Calculated properties

crystal  space group  system  functional  remark  result  measured
GdAl2  Fd-3m, #227  -  BEEF-vdW  -  G_iso 62.0 GPa; polycrystalline elastic modulus E 147 GPa; isotropic transverse contraction ratio 0.184; C11 166 GPa; C12 33.1 GPa; C13 33.1 GPa  C11 = 161 GPa, C12 = 34.92 GPa (4 K, measured elastic constants)
defect chalcopyrite HgIn2Te4  -  -  HSE06+D3  -  atomic volume 33.3 Å³/atom  volume = 33.81 Å³/atom (diffraction)
β-pyrochlore RbOs2O6  -  -  PBE+D3  -  theoretical energy band gap 0.00 eV  band gap = 0 eV (a metal, no gap)
alpha-NaVO3  -  -  BLYP  -  atomic volume 15.3 Å³/atom  NaVO3 (Cc): volume = 13.74 Å³/atom (diffraction)
spinel ZnFe2O4  Fd-3m, #227  -  revPBE+D3  the highest of several  longitudinal optical phonon frequency at the Γ point 508 1/cm  -
CuF  F-43m  -  rVV10  -  cell length a 4.858 angstrom  -
YbAs  Fm-3m, #225  -  r2SCAN  -  cell length a 5.799 angstrom  a = 5.698 Å (NaCl type)
Sr2PbO4-type Cd2SnO4  -  on the r2SCAN structure  evGW0  -  theoretical energy band gap 2.30 eV  -